Comparing methods with experiment: lattice constant a

### LiF (Fm-3m)
| source | value | notes |
|---|---|---|
| HSE06+D3 | 3.937 Å | calculated |
| PBE0 | 4.009 Å | calculated |
| DFT (LDA) | 3.902 Å | calculated |
| rev-vdW-DF2 | 4.033 Å | calculated |
| DFT-HSE06 | 4.011 Å | calculated |
| DFT-PBE | 4.059 Å | calculated |
| SCAN | 3.986 Å | calculated |
| DFT-r2SCAN | 3.979 Å | calculated |
| experiment | 4.027 Å | NaCl structure, 299 K |
| experiment | 4.02 Å | - |
| experiment | 4.026 Å | cubic, 298 K, asymmetric X-ray film method |
| experiment | 4.017 Å | - |

### Rb3Mn2Cl7 (I4/mmm)
| source | value | notes |
|---|---|---|
| DFT-PBE | 5.097 Å | calculated |
| experiment | 5.059 Å | Sr3Ti2O7 type, X-ray powder diffraction |

### AgAlS2 (P3m1)
| source | value | notes |
|---|---|---|
| DFT-PBEsol | 3.496 Å | calculated |
| DFT-r2SCAN | 3.517 Å | calculated |
| DFT-HSE06 | 3.519 Å | calculated |
| experiment | 3.5 Å | diffraction |

### Os2Ge3 (P-4c2)
| source | value | notes |
|---|---|---|
| DFT-r2SCAN | 5.778 Å | calculated |
| experiment | 5.713 Å | diffraction |

### A15 Mo3Si
| source | value | notes |
|---|---|---|
| r²SCAN0 | 4.844 Å | calculated |
| DFT-PBE | 4.907 Å | calculated |
| DFT (LDA) | 4.842 Å | calculated |
| DFT-PBEsol | 4.862 Å | calculated |
| OFR2 | 4.868 Å | calculated |
| revPBE+D3 | 4.829 Å | calculated |
| PBE0 | 4.855 Å | calculated |
| HSE06+D3 | 4.796 Å | calculated |
| experiment | 4.89 Å | - |
| experiment | 4.9 Å | A15 |
| experiment | 4.893 Å | Cr3Si type |

### Fe2TeO6 (P42/mnm)
| source | value | notes |
|---|---|---|
| DFT-r2SCAN | 4.627 Å | calculated |
| PBE+U | 4.67 Å | calculated |
| DFT-PBEsol | 4.429 Å | calculated |
| experiment | 4.601 Å | diffraction |
| experiment | 4.606 Å | diffraction |

### Li5Sn2 (R-3m)
| source | value | notes |
|---|---|---|
| DFT-PBEsol | 4.666 Å | calculated |
| DFT-r2SCAN | 4.7 Å | calculated |
| DFT-PBE | 4.71 Å | calculated |
| experiment | 4.74 Å | single crystal, X-ray diffraction |

### RbCu4S3 (P4/mmm)
| source | value | notes |
|---|---|---|
| DFT-PBE | 3.941 Å | calculated |
| DFT-r2SCAN | 3.894 Å | calculated |
| DFT-PBEsol | 3.847 Å | calculated |
| experiment | 3.928 Å | KCu4S3 type, single crystal, X-ray diffraction |
| experiment | 3.92 Å | - |

### CsYTe3O8 (R-3)
| source | value | notes |
|---|---|---|
| revPBE | 7.546 Å | calculated |
| PBE0 | 7.333 Å | calculated |
| DFT-PBE | 7.452 Å | calculated |
| vdW-DF2 | 7.584 Å | calculated |
| DFT-r2SCAN | 7.336 Å | calculated |
| DFT-HSE06 | 7.323 Å | calculated |
| MS2 | 7.317 Å | calculated |
| DFT-PBEsol | 7.302 Å | calculated |
| experiment | 7.377 Å | 298 K, diffraction |

### AlB2-type ZrB2 (P6/mmm)
| source | value | notes |
|---|---|---|
| DFT (LDA) | 3.129 Å | calculated |
| DFT-PBE | 3.171 Å | calculated |
| DFT-HSE06 | 3.159 Å | calculated |
| DFT-PBEsol | 3.155 Å | calculated |
| optB88-vdW | 3.169 Å | calculated |
| LAK | 3.184 Å | calculated |
| B3LYP | 3.17 Å | calculated |
| PBE0 | 3.159 Å | calculated |
| experiment | 3.172 Å | C32 |
| experiment | 3.2 Å | hexagonal |

### delafossite CuNbN2
| source | value | notes |
|---|---|---|
| DFT-HSE06 | 3.134 Å | calculated |
| experiment | 3.142 Å | powder |

### CaLa2Cu2O6 (I4/mmm)
| source | value | notes |
|---|---|---|
| DFT-PBEsol | 3.791 Å | calculated |
| DFT-r2SCAN | 3.806 Å | calculated |
| experiment | 3.834 Å | - |

### Li2AuIn (F-43m)
| source | value | notes |
|---|---|---|
| DFT-r2SCAN | 6.479 Å | calculated |
| DFT-PBEsol | 6.433 Å | calculated |
| experiment | 6.466 Å | diffraction |

### Ca3PI3 (I4132)
| source | value | notes |
|---|---|---|
| DFT-PBEsol | 12.19 Å | calculated |
| DFT-r2SCAN | 12.39 Å | calculated |
| experiment | 12.315 Å | diffraction |

### NiAs-type MnSe
| source | value | notes |
|---|---|---|
| DFT-PBE | 3.786 Å | calculated |
| experiment | 3.87 Å | NiAs type, powder, 4.2 K, neutron diffraction |

### α-KHF2 (I4/mcm)
| source | value | notes |
|---|---|---|
| AM05 | 5.71 Å | calculated |
| DFT-PBE | 5.749 Å | calculated |
| DFT-HSE06 | 5.684 Å | calculated |
| r²SCAN0 | 5.592 Å | calculated |
| DFT-PBEsol | 5.616 Å | calculated |
| SCAN | 5.58 Å | calculated |
| DFT-r2SCAN | 5.608 Å | calculated |
| PBE0 | 5.688 Å | calculated |
| experiment | 5.67 Å | diffraction |